First-principles data

compound, space group, system, method, result, observed
Pr2Cr3CoGe4, P-4m2, -, PBE, a 4.094 angstrom; c 10.90 angstrom, -
CuSr2O3, #71, "biaxial ε_∥ = +1.5%, (001) plane", PBEsol, mean atomic volume 14.6 A^3/atom, unstrained CuSr2O3 (Immm): volume 14.54 Å³/atom (diffraction)